Simulation summary

Compound & Symmetry & System & Functional & Remark & Result & experiment \\
\hline
(10-10) SnGe surface & P6_3mc & 7.5 Å film, hydrogen-capped & PBE+D3 & - & IP 4.24 eV & - \\
(100) Sr2HfTiO6 surface & I4/m & 11.2 Å film & DFT (PBE) & - & electron affinity 3.06 eV & - \\
Zr3GeO8 & I-42m & - & DFT (PBEsol) & - & formation enthalpy -3.10 eV per atom & - \\
HfZr2WO8 & P-4m2 & - & r2SCAN+D3(BJ) & - & atomic volume 10.7 Å³ per atom & - \\
(100) Bi2Pd surface & I4/mmm & 8.4 Å film & PET-OMat-S (machine-learned potential) & - & surface energy 0.45 J/m² & - \\
InGaAl2Sb4 & P1 & - & DFT (PBE) & - & a 4.468 Å; lattice constant b 7.735 Å; cell parameter along the c axis 7.750 Å & - \\
Cd2Zn8TeS5Se4 & Pm & - & DFT-LDA & - & S–neighbour distance averaged over the 4 closest atoms 2.386 Å; Te–neighbour distance averaged over the 4 closest atoms 2.590 Å & - \\
B3 aluminum antimonide & - & Al_Sb[0], 32-atom cell & HSE06+D3(BJ) & - & largest local magnetic moment (spin contribution) 0.119 Bohr magnetons & - \\
Zr3TiC4 & Pm-3m & neutral Ti vacancy, 32-atom cell & DFT (PBEsol) & - & electronic DOS in a window of about ±0.4 eV centered on the Fermi energy 0.292 states/eV per atom & - \\
Bi2Sb2SeTe5 & P-1 & Mg_Bi, 1 in 6 & DFT-LDA & doubtful & energy of substitution -0.93 eV & - \\
ZrTiO4 & Pmma & (100) surface, 9.7 Å film & r2SCAN+rVV10 & - & IP 6.69 eV & - \\
NbNO & I41md & - & SCAN & - & calculated band gap 1.42 eV & NbNO (P21/c): optical gap = 2.1 eV (at an unstated temperature, on a film) \\
CoNi2 & C2/m & - & MEAM (force field) & - & arithmetic mean of the Voigt and Reuss shear moduli 92.46 GPa; Young's modulus (Voigt–Reuss–Hill average) 241.5 GPa; Poisson's ratio νH in the Hill approximation 0.306; vL (polycrystal) 6.102 km s⁻¹; shear sound speed (polycrystalline) 3.226 km s⁻¹; ΘD (elastic) 483.0 K & - \\
(110) Sc3In2N5 surface & I4/mmm & 9.2 Å film & r2SCAN meta-GGA & - & electron affinity 3.27 eV & - \\
InGa3S4 & - & sheet & DFT-LDA & doubtful: it includes the strain energy of another functional's geometry & formation enthalpy -0.66 eV per atom & - \\
ScCu2InO4 & P-3m1 & Mg_Cu, 12.5% Mg & HSEsol & doubtful & net μ_spin per cell 0.500 Bohr magnetons; largest local magnetic moment (spin contribution) 0.040 Bohr magnetons & - \\
1T-tantalum disulfide & P-3m1 & sheet, 5 layers & PBE+D3(BJ) & - & electronic DOS in a window of about ±0.2 eV centered on the Fermi energy 0.473 states/eV per atom & - \\
Hg2Al3InSe8 & C2 & V_Se[0] (site 1 of 4), 28-atom cell & DFT (PBEsol) & - & mean radial shift ⟨Δr⟩ of the defect's first neighbours (negative if inward) -0.275 Å; maximum host-atom displacement 1.488 Å & - \\
AuBeSb & Cmc21 & Hg substituting for Au, 1 in 8 & TPSS & doubtful: it includes the strain energy of another functional's geometry & energy of substitution 1.01 eV & - \\
(11-20) Pb2SSe surface & R3m & 4.2 Å film & DFT-LDA & - & average nearest-neighbour interatomic distance 2.707 Å; film thickness (nucleus to nucleus) 2.009 Å; shortest interatomic distance 2.677 Å & - \\
InGaAsSb & P3m1 & P_As, 1 in 9 & DFT (PBE) & - & electronic DOS in a window of about ±0.4 eV centered on the Fermi energy 0.107 states/eV per atom & - \\
lanthanum yttrium oxide (LaYO3) & R32 & (10-10) surface plane, 5.2 Å film & r2SCAN meta-GGA & - & average nearest-neighbour interatomic distance 2.199 Å; film thickness (nucleus to nucleus) 4.463 Å; shortest interatomic distance 2.077 Å & - \\
TiNbCN & P-6m2 & V_N[0] (next to 1 Nb and 4 Ti), 36-atom cell & DFT (PBEsol) & - & electronic DOS in a window of about ±0.4 eV centered on the Fermi energy 0.467 states/eV per atom & - \\
Na2MgC2O6 & R-3 & Pb substituting for Na, 1 in 8 & vdW-DF-C09 & - & net μ_spin per cell 1 Bohr magnetons; largest local magnetic moment (spin contribution) 0.350 Bohr magnetons & - \\